First-principles data

PBEsol predicts that GeSiO₄ (C2) (remark: doubtful) has a mean distance to the nearest neighbour of 1.674 Å.
AM05 gives HfZrO₄ (P4̄m2) (+1.12% shear strain between [110] and [001]) a mean electron mass of 0.81 electron masses.
SevenNet-l3i5 (machine-learned potential) predicts that Cd₂SSe (P6₃mc) has a lowest optical phonon at the zone centre (negative if imaginary) of 28.97 cm⁻¹.
GFN1-xTB (tight binding) predicts that cubic TiC has a volume of 10 Å³ per atom. When it is measured, the volume is 10.13 Å³/atom (diffraction).